LDA gives the (010) surface of Ta2O5 (Cmmm) (19.5 Å film) an E_vac − E_CBM of 5.11 eV. Experiment gives Ta2O5 (phase not stated) an electron affinity of 3.3 eV.

RPBE gives ZrO2 (100) (Pca21) (8.0 Å thick) (remark: doubtful: the cells may differ in a second way, such as a distortion that only some of them made, so their differences needn't come from the stated change) an E_vac − E_CBM of 3.11 eV. Experimentally, ZrO2 (phase not stated) has an electron affinity of 2.07 eV.

PBE predicts that GeS (11-20) (R3m) (7.5 Å thick) has an E_vac − E_CBM of 4.00 eV. Experimentally, GeS (Pnma) has an electron affinity of 4.11 eV (photoemission ionisation energy minus band gap).

PBE predicts that GeSi5 (11-20) (P3m1) (7.8 Å film with H-terminated surfaces) has an E_vac − E_CBM of 3.49 eV.

r2SCAN predicts that B3 AlSb (110) (13.1 Å thick) has an E_vac − E_CBM of 4.13 eV. When it is measured, the electron affinity is 3.65 eV (single crystal, (110) face, photoelectric threshold minus gap).

r2SCAN predicts that a sheet of MoSe2 has an E_vac − E_CBM of 3.85 eV.

PBEsol predicts that an isolated sheet of HfSSe (P2/m) (3 monolayers) has an E_vac − E_CBM of 5.35 eV.

revPBE gives an isolated sheet of SnSe an E_vac − E_CBM of 3.26 eV.

PBEsol predicts that SnSiO4 (010) (Cmmm) (9.7 Å thick) has an E_vac − E_CBM of 5.71 eV.

PBE+D3(BJ) gives an isolated sheet of Ga2SeS (P3m1) (layer count 1) (remark: doubtful) an E_vac − E_CBM of 3.66 eV.

PBE+D3(BJ) gives hexagonal InN (10-10) (12.3 Å thick) an E_vac − E_CBM of 4.89 eV. In experiments on InN (P63mc), the electron affinity is 5.8 eV.

PBE gives ZnCdMg2O4 (11-20) (P3m1) (8.2 Å thick) an E_vac − E_CBM of 3.92 eV.

rev-vdW-DF2 predicts that an isolated sheet of alpha-GeSe (3 monolayers) has an E_vac − E_CBM of 3.82 eV. Experiment gives GeSe (Pnma) an electron affinity of 4.27 eV (ionisation energy less the band gap).

PBE gives wurtzite AlAs (10-10) (7.0 Å thick) an E_vac − E_CBM of 3.77 eV. When AlAs (F-43m) is measured, the electron affinity is 3.5 eV (300 K).

PBE predicts that In2Sb2SeTe5 (010) (Cm) (6.4 Å thick) has an E_vac − E_CBM of 4.31 eV.

rev-vdW-DF2 gives an isolated sheet of Ni2Cl3Br (C2/m) (layer count 1) an E_vac − E_CBM of 5.65 eV.

LDA gives an isolated sheet of MoSSe (Cm) (layer count 1) (remark: doubtful) an E_vac − E_CBM of 3.78 eV.

PBEsol gives Ge5C (11-20) (P3m1) (7.5 Å thick) an E_vac − E_CBM of 4.49 eV.

HSE06@PBE predicts that the (110) surface of chalcopyrite AgGaS2 (I-42d) (4.0 Å film) has an E_vac − E_CBM of 3.46 eV.

HSE06@PBE gives the (11-20) surface of Mg3ZnO4 (P3m1) (4.9 Å film) an E_vac − E_CBM of 2.85 eV.

PBEsol gives rutile GeO2 (110) (P42/mnm) (6.3 Å thick) an E_vac − E_CBM of 6.19 eV.

PBE gives GaInAs2 (11-20) (P3m1) (6.3 Å thick) an E_vac − E_CBM of 4.33 eV.

LDA predicts that a sheet of Mo2SeTe3 (remark: doubtful: the k-points may have missed a band edge, or a crossing of bands) has an E_vac − E_CBM of 4.59 eV.

PBE0@PBE gives 3C-SiC (110) (F-43m) (6.1 Å film with H-terminated surfaces) an E_vac − E_CBM of 2.06 eV.

PBE predicts that SnPbSe2 (11-20) (R-3m) (4.3 Å thick) has an E_vac − E_CBM of 3.41 eV.

HSE06@PBE predicts that LaSbO4 (010) (Pbcn) (6.5 Å thick) has an E_vac − E_CBM of 2.24 eV.

PBEsol predicts that Ag2GeS3 (010) (Cmc21) (3.5 Å thick) has an E_vac − E_CBM of 3.89 eV.

HSEsol gives a (110) film of ScAlN2 (about 8 Å thick ({100} on the underlying cubic axes), with Y for the outermost Sc) an E_vac − E_CBM of 1.47 eV.

r2SCAN predicts that the (11-20) surface of CdHgSTe (R3m) (6.7 Å film) has an E_vac − E_CBM of 4.33 eV.

HSE06@PBE predicts that Ag2Na3F5 (010) (Immm) (9.7 Å thick) has an E_vac − E_CBM of 3.27 eV.

PBE predicts that Al2GaP3 (100) (I-4m2) (5.8 Å thick) has an E_vac − E_CBM of 5.06 eV.

revPBE gives an isolated sheet of BN (P-6m2) (3 monolayers) an E_vac − E_CBM of 1.21 eV. Experiment gives BN (cubic, F-43m) an electron affinity of -0.3 eV.